{"compound": "ferberite (iron tungstate)", "method": "r2SCAN", "D(E) averaged from about 0.4 eV below to about 0.4 eV above EF [states/eV per atom]": 0.407, "spin polarization near EF [%]": -99.36, "largest local magnetic moment (spin contribution) [μ_B]": 3.706, "experiment": "ordered moment 4.75 μB (for Fe, at 30 K, by neutron diffraction, on a powder)"}
{"compound": "monoclinic FeSbTe", "space_group": "P2₁/c", "system": "+2.25% uniaxial deformation along [100]", "method": "r2SCAN", "average volume per atom [A^3/atom]": 20.6}
{"compound": "XA-type Fe₂CoSi", "method": "r2SCAN", "θD^el [K]": 574.2}
{"compound": "Ti2ZrSe5Te", "space_group": "P3m1", "method": "rev-vdW-DF2", "average volume per atom [A^3/atom]": 23.5}